Simulation summary

Task: estimate the GGA-PBEsol result for rhombohedral Ba2BiTaO6 (-1% biaxial strain parallel to (0001)).
Answer: hole effective mass m_h* harmonically averaged over directions 0.412 m_e

Task: estimate the GGA-PBE result for fluorite-type CoSi2.
Answer: unit-cell parameter a 5.372 Å, mass density 4.932 g cm⁻³ and average nearest-neighbour interatomic distance 2.326 Å
Measurements on it find a = 5.35 Å (C1) and a density of 4.9 g/cm³ (cubic, 298 K).

Q: What does MACE-MPA-0 (machine-learned potential) give for Ta6Co7 (R-3m)?
A: The elastic tensor component C44 is 66.43 GPa.

Q: What does PBE+D3(BJ) give for CoSnH3 (Cmcm) (+3% uniaxial strain along [001], other dimensions held)?
A: The average nearest-neighbour interatomic distance is 1.480 Å, the minimum first-shell distance around H is 0.917 Å and the longest H bond length in the first coordination shell is 1.626 Å.

Q: What does PBE0@PBE give for ordered W0.5Mo0.5S2 (P-6m2) (-1.5% biaxial strain parallel to (0001))?
A: The calculated VBM–CBM gap is 1.98 eV.
When unstrained W0.5Mo0.5S2 (alloy, P63/mmc) is measured, the band gap is 1.4 eV (photoluminescence at ambient conditions).

Task: estimate the Stillinger-Weber (force field) result for Cd3HgSTe3 (Pm) (remark: without LO-TO splitting).
Answer: highest-frequency Γ mode without LO–TO splitting 325 1/cm

Q: What does RPBE give for ordered Ga0.5Al0.5Bi (P-4m2)?
A: The mean atomic volume is 34.4 Å³/atom.

Task: estimate the PET-OMat-S (machine-learned potential) result for PbSiCSn (Pmm2).
Answer: mean atomic volume 24.8 Å³/atom

Q: What does GGA-PBEsol give for L12-ordered AgAu3?
A: The mean atomic volume is 16.8 Å³/atom.

Task: estimate the SevenNet-0+D3(BJ) (machine-learned potential) result for Bi2Te2Se (R-3m) (-4.5% biaxial strain parallel to (0001)) (remark: without LO-TO splitting).
Answer: highest-frequency Γ mode without LO–TO splitting 154 1/cm
As measured, unstrained Bi2Te2Se (R-3m) has a highest zone-centre phonon of 154.7 cm⁻¹ (4 K, Raman scattering).

Task: estimate the GGA-PBE result for La2NiLiSb4 (P-4m2).
Answer: mean atomic volume 25.2 Å³/atom

Task: estimate the GGA-PBEsol result for Cd3Zn3SeTe5 (Cm).
Answer: unit-cell parameter a 22.87 Å, unit-cell parameter b 4.386 Å, c-axis lattice parameter 7.612 Å, mass density 5.766 g cm⁻³, average nearest-neighbour interatomic distance 2.632 Å and β angle of the conventional unit cell 109.4 °